CaNb2O4 (space group Cmm2) by DFT (r2SCAN) => shear modulus 88 GPa, Young's modulus 224 GPa
Ta3Ru8Sn5 (space group P4/mmm) by DFT (r2SCAN) => formation energy -0.26 eV/atom
rhombohedral Sc₂NiBi₂ (space group R3m) by HSE06+D3 => calculated band gap 0.00 eV
tetragonal Sr₂MgZnSb₂F₂ (space group P-4m2) by DFT (r2SCAN) => formation energy -2.08 eV/atom
Fe2N (space group Pnnm) by DFT (r2SCAN) => largest atomic moment 2.60 μB, magnetisation 0.00 T, size of the spin polarisation at Fermi level 0.00 %, lead of parallel spins over the best other order -27 meV per magnetic atom [observed: Fe2N (Pbcn): ordered moment 0.06 μB (for Fe, average moment per Fe); Fe2N (ζ, Pbcn): saturation moment per atom 0.033 μB]
LaSn (space group Pnma), (410) surface by DFT (r2SCAN) => adsorption energy of whole N2 in r2SCAN -1.38 eV
rhombohedral MgSc₇In₂₃TcS₄₈ (space group R3) by r2SCANh => formation energy -1.08 eV/atom
cubic Li₃NbO₄ (space group I-43m) by hybrid DFT (HSE06) => calculated band gap 5.51 eV